DFT results

HSE06 run on TaRh in Pmma, tungsten at the tantalum position (W_Ta) (site 1 of 2), 1 of 12 replaced finished: energy of substitution = 0.75 eV
LDA run on MgTi₂O₄ in R3m, nitrogen at the oxygen position (N_O) (site 4 of 4), 1 of 16 replaced finished: DOS within ~0.4 eV of EF = 0.444 states/eV per atom
HSE06 run on LaRhIn in P6̄2m (remark: doubtful: it includes the strain energy of another functional's geometry) finished: formation energy from the elements = -0.88 eV per atom
HSE06 run on WSb₂S in C2/m, (110) face, slab thickness = 12.5 Å finished: ionisation energy = 4.62 eV
HISS run on MgPdF₄ in Cmmm, (010) face, slab thickness = 13.3 Å finished: DOS within ~0.2 eV of EF = 0.277 states/eV per atom
r2SCAN run on Ru₂NiCu in P4/mmm, (110) face, slab thickness = 7.2 Å finished: mean NN distance = 2.476 angstrom, slab thickness between the outermost nuclei = 5.417 angstrom, shortest interatomic distance = 2.440 angstrom
mBEEF run on La2Pd6Sn in P-3m1, (10-11) surface, 3.9 Å film finished: work function Φ = 3.15 eV
HSE06 run on KTl in P63/mmc, (10-10) surface, 13.9 Å film (remark: doubtful) finished: work function Φ = 2.35 eV
r2SCAN run on Cs₂TcBr₄I₂ in I4/mmm, (100) face, slab thickness = 7.8 Å finished: DOS within ~0.2 eV of EF = 1.598 states/eV per atom
r2SCAN+D3(BJ)-ATM run on ThSi2-type YSi₂, cadmium at the silicon position (Cd_Si), 1 of 20 replaced finished: energy of substitution = 0.09 eV
r2SCAN+rVV10 run on chalcopyrite ZnSiAs₂ in I4̄2d (remark: doubtful: it includes the strain energy of another functional's geometry) finished: formation energy from the elements = -0.26 eV per atom [expt.: formation enthalpy = -92.9 kJ/mol]
PBEsol run on HfZr₂Zn₃ in P4/mmm (remark: without LO-TO splitting) finished: highest optical phonon frequency at Γ = 199 cm^-1
HSE06 run on MgSO₄ in I4₁/amd finished: cell volume per atom = 10.3 Å3/atom [expt.: MgSO4 (Pnma): volume = 11.30 Å³/atom (4 K, diffraction)]
r2SCAN run on ScCo₄Sn₂Ge₄ in I4̄2m, (001) face, slab thickness = 12.4 Å finished: computed energy gap = 0.00 eV
MACE-MPA-0 (machine-learned potential) run on Ti₂NbIn in P4/mmm finished: G_VRH = 47.08 GPa, E_VRH = 124.6 GPa, elastic constant C11 = 149.2 GPa, elastic constant C12 = 106.6 GPa, elastic constant C13 = 87.08 GPa, elastic constant C33 = 202.7 GPa
PET-OMAD-S (machine-learned potential) run on ordered PbSe₀.₅Te₀.₅ in P2/m, (110) face, slab thickness = 3.8 Å finished: surface energy σ = 0.49 J/m^2